| Compound | Space group | Case | Method | Cell volume per atom [Å³ per atom] | lab value |
|---|---|---|---|---|---|
| AsCuO$_{6}$W | Pnma, #62 | - | r2SCAN meta-GGA | 14.4 | - |
| Al$_{6}$Li$_{2}$Pt$_{3}$ | P$\bar{3}$m1, #164 | - | r2SCAN meta-GGA | 14.8 | - |
| silicane (SiH) | P-3m1 | - | r2SCAN meta-GGA | 17.4 | volume = 17.15 Å³/atom (diffraction) |
| AlSbO3 | P-31m | - | r2SCAN+rVV10 | 17.6 | - |
| Ca$_{2}$Cl$_{6}$Pb | P$\bar{3}$1m, #162 | - | DFT (PBEsol) | 30.7 | - |
| GeNa$_{2}$S$_{4}$Zn | I$\bar{4}$, #82 | - | r2SCAN meta-GGA | 22.7 | - |
| BBeW | P6$_{3}$/mmc, #194 | - | DFT (PBEsol) | 9.2 | - |
| BRe$_{2}$W | Cmcm, #63 | - | r2SCAN meta-GGA | 12.6 | - |
| H$_{6}$TcY$_{2}$ | P$\bar{3}$m1, #164 | - | DFT (PBEsol) | 9.6 | - |
| CaIr$_{2}$Si$_{2}$ | I4/mmm, #139 | - | r2SCAN meta-GGA | 16.7 | - |
| ordered Rb$_{0.75}$Na$_{0.25}$TaO$_{3}$ | Amm2, #38 | nonmagnetic calculation | r2SCAN meta-GGA | 13.0 | - |
| AgSTe | Pmn2$_{1}$, #31 | - | r2SCAN meta-GGA | 24.6 | - |